Computed values

With r2SCAN+D3(BJ), we obtain for Ga4Al4TeSe7 in P3m1 (-1% uniaxial strain along [11-20]) a volume of 25.3 Å³/atom.
With SevenNet-0 (machine-learned potential), we obtain for Pb3SnS4 in R-3m (-1.2% biaxial strain in the (0001) plane) a volume of 26.3 Å³/atom.
With LDA, we obtain for Al3NP2 in Imm2 a volume of 16.1 Å³/atom.
Calculations on CaCo2Si2 in I4/mmm (+1.2% biaxial strain in the (001) plane) with HSE06 yield a volume of 14.9 Å³/atom.
Calculations on Hg4SiGe3 in Pmm2 with SOGGA yield a volume of 25.9 Å³/atom.
Calculations on Sn3SiGe in R3m with HSE06 yield a volume of 29.3 Å³/atom.
With PBEsol, we obtain for Zr2Si3C5 in I-4m2 a volume of 12.5 Å³/atom.
Calculations on VAu3 in Pm-3m with r2SCAN+rVV10 yield a volume of 16.8 Å³/atom.
Calculations on Zr2Rh2BiSb in P-4m2 with r2SCAN yield a volume of 21.3 Å³/atom.
With HSE06, we obtain for NaAcSbH in P-6m2 a volume of 23.5 Å³/atom.
With HSE06, we obtain for PdPtAgGa in I4/mmm a volume of 15.4 Å³/atom.
With MACE-MPA-0 (machine-learned potential), we obtain for MnFe2Ga3 in Cmmm a volume of 13.3 Å³/atom.
With PET-OMAD-S (machine-learned potential), we obtain for Al2CO in I-42d (+1% uniaxial strain along [100]) a volume of 11.2 Å³/atom.
With rVV10, we obtain for ScNb4Cu in P4/mmm a volume of 18.2 Å³/atom.
With SevenNet-0 (machine-learned potential), we obtain for CrRh4 in I4/m a volume of 13.8 Å³/atom.
Calculations on Sn3Se2I2 in C2/m with PBEsol yield a volume of 33.4 Å³/atom.
With BLYP, we obtain for NaYO2 in P63/mmc (-2% uniaxial strain along [11-20]) a volume of 14.6 Å³/atom. In experiments on unstrained NaYO2 (C2/c), the volume is 13.62 Å³/atom (diffraction).
Calculations on TaPt in Cmcm with HSE12s yield a volume of 16.5 Å³/atom.
With SCAN+rVV10, we obtain for Sc4P3Se in Pm-3m a volume of 19.0 Å³/atom.
With rigid-ion Morse (force field), we obtain for Mg3ZnO4 in Pmmm (+2.4% biaxial strain in the (001) plane) a volume of 9.7 Å³/atom.
Calculations on Hg2Zn5S4Se3 in R3m with Stillinger-Weber (force field) yield a volume of 22.5 Å³/atom.
Calculations on L21 TiFe2Si with LDA yield a volume of 10.8 Å³/atom.
With PET-MAD-S 1.6 (machine-learned potential), we obtain for SrMg2S3 in P-3m1 a volume of 20.7 Å³/atom.
With HSE12s, we obtain for W2P3 in P-6m2 a volume of 15.3 Å³/atom.